Calculated properties

With PBE, we obtain for L12 GeNi3 (ε_[111] = +1.6%, uniaxial) a mean Fermi velocity of 1.578 10⁵ m/s, an energy relative to the unstrained cell of 2.265 meV/atom and a uniaxial stress, positive in tension of 4.044 GPa.

Calculations on cubic RuTi (Pm-3m) (with the lattice vectors of RuAl) with PBEsol yield an electron-phonon coupling constant λ of 0.140 and an electrons' mean free path at 300 K of 37.16 nm.

When Rb2S (Fm-3m) at ambient pressure is measured, the volume is 37.31 Å³/atom (diffraction). With LDA, we obtain for antifluorite Rb2S (Fm-3m) (at p = 6 GPa) a volume of 29 Å³ per atom.

When GaLiTe2 (I-42d) is measured, a = 6.338, c = 11.701 Å (chalcopyrite, 300 K, powder XRD). Calculations on chalcopyrite GaLiTe2 with PBEsol yield a lattice constant a of 6.318 Å, a lattice constant c of 11.77 Å, a density of 4.693 g/cm³ and a mean distance to the nearest neighbour of 2.649 Å.

Calculations on B2 AlIr (Pm-3m) with PET-OMAD-S (machine-learned potential) yield a bulk modulus of 227 GPa.

Calculations on w-BN (shear strain of +2.25% between the [11-20] and [0001] directions) with PET-OMAD-S (machine-learned potential) yield an energy relative to the unstrained cell of 2.858 meV/atom and a shear stress of 6.926 GPa.

Calculations on cubic CuLi3 (Pm-3m) with r²SCAN (remark: without LO-TO splitting) yield a highest zone-center phonon frequency of 429 cm⁻¹.

In experiments on BeSe (F-43m), the highest zone-centre phonon is 501 cm⁻¹ (film, Raman scattering). With PBEsol, we obtain for B3 BeSe (remark: without LO-TO splitting) a highest zone-center phonon frequency of 509 cm⁻¹.